Simulation summary

tetragonal AgGaS2 | Boltzmann equation in r2SCAN | wave-like tunneling fraction of the lattice thermal conductivity at 300 K from the Boltzmann transport equation with r2SCAN 11.62 % | max/min LTC anisotropy at 300 K (DFT-r2SCAN + BTE) 1.19 | smallest principal value of the lattice thermal conductivity tensor at 300 K from the Boltzmann transport equation with r²SCAN 0.92 W/(m·K) | average relative linewidth ⟨Γ/ω⟩ at 300 K from the r2SCAN phonon Boltzmann equation 3.58 % | average lattice thermal conductivity at 300 K (r2SCAN) 1.04 W/(m·K); vs experiment: thermal conductivity 1.4 W/(m K) (chalcopyrite)
Li2HgSnTe4 (No. 121) | Boltzmann equation in r2SCAN+rVV10 | wave-like tunneling fraction of the lattice thermal conductivity at 300 K from the Boltzmann transport equation with r2SCAN 4.18 % | max/min LTC anisotropy at 300 K (DFT-r2SCAN + BTE) 1.65 | smallest principal value of the lattice thermal conductivity tensor at 300 K from the Boltzmann transport equation with r²SCAN 0.98 W/(m·K) | average relative linewidth ⟨Γ/ω⟩ at 300 K from the r2SCAN phonon Boltzmann equation 3.44 % | average lattice thermal conductivity at 300 K from the Boltzmann transport equation with r2SCAN 1.41 W/(m·K)
orthorhombic ZnAs | Boltzmann equation in r2SCAN+rVV10 | wave-like tunneling fraction of the lattice thermal conductivity at 300 K from the Boltzmann transport equation with r2SCAN 5.97 % | max/min LTC anisotropy at 300 K (DFT-r2SCAN + BTE) 1.21 | smallest principal value of the lattice thermal conductivity tensor at 300 K from the Boltzmann transport equation with r²SCAN 3.12 W/(m·K) | average relative linewidth ⟨Γ/ω⟩ at 300 K from the r2SCAN phonon Boltzmann equation 3.61 % | average lattice thermal conductivity at 300 K from the Boltzmann transport equation with r2SCAN 3.51 W/(m·K); vs experiment: thermal conductivity 2 W/(m K) (295 K, total conductivity measured at 2-400 K)
CuHg2AlTe4 (Pmn21) | Boltzmann equation in r2SCAN | wave-like tunneling fraction of the lattice thermal conductivity at 300 K from the Boltzmann transport equation with r2SCAN 7.21 % | max/min LTC anisotropy at 300 K (DFT-r2SCAN + BTE) 1.56 | smallest principal value of the lattice thermal conductivity tensor at 300 K from the Boltzmann transport equation with r²SCAN 0.90 W/(m·K) | average relative linewidth ⟨Γ/ω⟩ at 300 K from the r2SCAN phonon Boltzmann equation 4.26 % | average lattice thermal conductivity at 300 K (r2SCAN) 1.12 W/(m·K)